How well do first-principles methods describe CuIr2S4 (I41/amd)?

Lattice constant c
- calculated, DFT (PBE): 9.932 Å
- experiment: 10.026 Å (10 K, diffraction)

Lattice constant a
- calculated, DFT (PBE): 7.023 Å
- experiment: 6.864 Å (10 K, diffraction)